At the HSE06 level, FeTlO2 (R3, no. 146) shows a theoretical bandgap energy of 3.06 eV.
At the r2SCAN level, Ba2LuBeO6B (Cm, no. 8) shows a theoretical bandgap energy of 4.75 eV.
According to r2SCAN, YNiTl (Pnma) has a theoretical bandgap energy of 0.00 eV.
At the r2SCAN level, MgBeS2 (I-42d) shows a theoretical bandgap energy of 3.66 eV.
According to HSE06, Ba4Cu3ZrO9 (Pm-3n) has a theoretical bandgap energy of 3.00 eV.
At the HSE06 level, TlCu2TaS4 (Ama2) shows a theoretical bandgap energy of 2.75 eV.
According to r2SCAN, V6SbTe (Pm-3, no. 200) has a theoretical bandgap energy of 0.00 eV.
At the HSE06 level, zinc blende CdS (F-43m, no. 216) shows a theoretical bandgap energy of 2.11 eV. In the lab, it shows a band gap of 2.42 eV (sphalerite, 298 K).
According to HSE06, sulvanite NbCu3Te4 has a theoretical bandgap energy of 1.58 eV.
According to HSE06, HgBa2As2 (Cmce, no. 64) has a theoretical bandgap energy of 0.65 eV.
According to PBE, Rh2Ni9Co6Gd2 (R-3m, no. 166) has a theoretical bandgap energy of 0.00 eV.
At the r2SCANh level, KAgN2O6 (R3, no. 146) shows a theoretical bandgap energy of 3.57 eV.
At the HSE06 level, spinel Sc2MgS4 shows a theoretical bandgap energy of 2.61 eV. Experimentally, it has a band gap of 3.0 eV (powder, 300 K, optical).
At the r2SCAN level, HfCoSn (P-62m) (no spin) shows a theoretical bandgap energy of 0.00 eV.
According to HSE06, Fe2RbCl2F5 (P4/mbm, no. 127) has a theoretical bandgap energy of 3.97 eV.
At the DD-RSH-CAM with spin-orbit coupling level, CsTl3Cl4 (Im-3m) shows a theoretical bandgap energy of 3.30 eV.
At the HSE06 level, KBaBi (F-43m) shows a theoretical bandgap energy of 1.23 eV.
According to HSE06, LuAgMgTe3 (R3m) has a theoretical bandgap energy of 2.04 eV.
According to HSE06 with spin-orbit coupling, Au3K3P2 (R-3m, no. 166) has a theoretical bandgap energy of 1.40 eV.
According to DD-r2SCANH with spin-orbit coupling, beta2-ThNa2F6 has a theoretical bandgap energy of 12.20 eV.
At the r2SCAN level, BiNi2Hf2 (Cmmm, no. 65) shows a theoretical bandgap energy of 0.00 eV.
According to HSE06, TlBSe2S (Cc) has a theoretical bandgap energy of 1.59 eV.
At the r2SCAN level, EuBO3 (P-1) shows a theoretical bandgap energy of 0.22 eV.
According to HSE06, LuThO2N (P3m1) has a theoretical bandgap energy of 4.50 eV.